First-principles data

Task: estimate the PBE result for CsBa2AsCl2 (P-6m2, No. 187) (uniaxial [11-20] strain of +0.75%).
Answer: volume 40 Å^3/atom

Q: What does r2SCAN give for BaPbZr2O6 (Amm2, No. 38) (at p = 9 GPa)?
A: The unit-cell parameter a is 8.220 angstrom, the lattice parameter b is 5.822 angstrom, the cell parameter along the c axis is 5.861 angstrom, the theoretical density is 7.377 g cm⁻³, the mean nearest-neighbour distance is 2.147 angstrom and the volume change is -5.186 %.

Task: estimate the rVV10 result for NbMo2WSe8 (Pmm2, No. 25) (under biaxial strain of -0.75% in the (010) plane).
Answer: electronic density of states near the Fermi level (within about 0.4 eV) 0.374 states/eV per atom, strain energy Es 1.458 meV per atom and average in-plane stress (tensile positive) -1.463 GPa

Task: estimate the rSCAN result for a 2D sheet of Re2Se2STe.
Answer: electronic density of states near the Fermi level (within about 0.2 eV) 0.250 states/eV per atom

Q: What does PW91 give for InTe2 (P-3m1) (-2% biaxial strain in the (001) plane)?
A: The volume is 31 Å^3/atom.

Q: What does GFN1-xTB (tight binding) give for PbSi2N4 (Pm, No. 6) (at p = 10 GPa)?
A: The CBM effective mass is 1.03 mₑ.

Task: estimate the PBE+D3(BJ) result for NbSSe (P3m1) (on the lattice of MoSSe) (remark: doubtful).
Answer: electronic density of states near the Fermi level (within about 0.4 eV) 0.740 states/eV per atom

Task: estimate the PET-OMAD-S+D3(BJ) (machine-learned potential) result for Cu4OS (P-43m, No. 215).
Answer: volume 15 Å^3/atom

Q: What does PBE give for Y3SiN4Br (P-43m, No. 215) (applied [110]–[001] shear of +1.5%)?
A: The strain energy Es is 0.581 meV per atom and the shear stress σs is 0.769 GPa.

Task: estimate the HSE06@PBE result for Mg8S4Se3Te (P3m1, No. 156) (under biaxial strain of +0.75% in the (0001) plane).
Answer: calculated bandgap 2.1 eV

Q: What does Stillinger-Weber (force field) give for CdZnSSe (P3m1, No. 156)?
A: The volume is 24 Å^3/atom.

Q: What does PBE+D2 give for a 2D sheet of manganese(II) iodide (MnI2) (remark: not the ground state)?
A: The ionization potential is 5.3 eV.

Task: estimate the PBE result for KO4I (I41/a).
Answer: lowest zone-centre optic mode frequency (negative when imaginary) 60.55 1/cm, mean electronic dielectric constant ε∞ 2.664, polarization-averaged long-wavelength refractive index 1.632 and optical birefringence (extraordinary minus ordinary) 0.035
Experiment gives KO4I (I41/a) a refractive index of 1.6205 (tetragonal, at 589 nm).

Q: What does MACE-MPA-0 (machine-learned potential) give for ZnS (P63/mmc)?
A: The volume is 17 Å^3/atom.
In experiments on ZnS (4-layer polytype, P63mc), the volume is 19.81 Å³/atom (diffraction).

Q: What does LDA give for PdCuCoSn (P3m1, No. 156)?
A: The volume is 15 Å^3/atom.

Task: estimate the PBEsol result for WMoSi4 (P2) (-0.8% biaxial strain in the (010) plane).
Answer: longest center-to-vertex distance in the Si coordination polyhedron 2.677 angstrom and strain along the (010) plane normal 0.407 %